{"formula": "SrNiAu2", "sg": "R3m", "xc": "LAK", "calculated energy gap [eV]": 0.00}
{"formula": "ordered LaIn0.5Ga0.5", "sg": "P4/mmm", "xc": "DFT-PBEsol", "minimum optical phonon frequency ω_min at the Γ point (imaginary modes negative) [cm-1]": 75.62}
{"formula": "NaLiAg2Sr2S4", "sg": "Cm", "xc": "DFT-r2SCAN", "harmonic average of the effective mass of holes over crystal directions [m₀]": 0.611, "ω_max(Γ) of the simulation cell [cm-1]": 307.4, "enthalpy of mixing ΔH_mix from the Cm end members NaLi3Sr2S4 and NaAg3Sr2S4 [meV per atom]": -4.715}
{"formula": "TiPtZn", "sg": "P4/nmm", "xc": "DFT-PBEsol", "N(E) within ~0.2 eV of EF [states/eV per atom]": 0.674, "Drude plasma energy ħω_p averaged over directions [eV]": 3.190, "in-plane Drude plasma frequency [eV]": 2.968, "c-axis Drude plasma frequency [eV]": 3.592, "direction-averaged ρλ [10⁻¹⁶ Ω m²]": 16.69, "ρ0λ within the basal plane [10⁻¹⁶ Ω m²]": 18.23}
{"formula": "CdAs2", "sg": "I4122", "case": "-2.25% uniaxial strain along [110]", "xc": "DFT-PBEsol", "minimum optical phonon frequency ω_min at the Γ point (imaginary modes negative) [cm-1]": 46.70}
{"formula": "FrOsF6", "sg": "R-3m", "xc": "optB86b-vdW", "total magnetic moment per atom [Bohr magnetons per atom]": 0.38}
{"formula": "anhydrite (anhydrous calcium sulfate)", "case": "+0.8% axial strain in the [100] direction", "xc": "DFT-HSE06", "calculated minimum direct band gap [eV]": 8.571}
{"formula": "HfMoVN3", "sg": "Imm2", "xc": "DFT-HSE06", "remark": "doubtful: a missing or small moment may come from starting with too little spin, or none", "N(E) within ~0.2 eV of EF [states/eV per atom]": 0.338}
{"formula": "AgAlTe2", "sg": "P-4m2", "xc": "DFT-PBEsol", "harmonic average of the effective mass of holes over crystal directions [m₀]": 0.194, "shear modulus (VRH average) [GPa]": 16.27, "Hill-averaged Young's modulus [GPa]": 44.10, "second-order elastic constant C11 [GPa]": 77.34, "second-order elastic constant C12 [GPa]": 29.43}
{"formula": "CuSiO3 (copper(II) metasilicate)", "sg": "Pmma", "case": "ε = +3% along [010], all other strain components zero", "xc": "LDA+U", "remark": "not the ground state", "largest on-site spin moment [μB]": 0.699}
{"formula": "ordered Ba0.25Sr0.75BrI", "sg": "I4mm", "xc": "optB86b-vdW", "remark": "doubtful: it includes the strain energy of another functional's geometry", "E_f [eV atom⁻¹]": -2.30}
{"formula": "NiCu8", "sg": "I4/mmm", "xc": "r2SCAN+rVV10", "V/N [Å3/atom]": 11.2}
{"formula": "CaCdSi", "sg": "P63/mmc", "xc": "DFT-r2SCAN", "V/N [Å3/atom]": 23.5}
{"formula": "In3Ga2AlN6", "sg": "P3m1", "xc": "DFT-r2SCAN", "average electron effective mass [m₀]": 0.11}
{"formula": "SnTe (stannous telluride)", "sg": "R-3m", "case": "(0001) in-plane biaxial strain of +0.75%", "measured": "unstrained SnTe (Fm-3m): volume = 31.45 Å³/atom (diffraction)", "xc": "optPBE-vdW", "V/N [Å3/atom]": 36.2}
{"formula": "YAsO3", "sg": "R3m", "case": "keeping the InAsO3 lattice", "xc": "RS-DDH", "calculated minimum direct band gap [eV]": 6.890}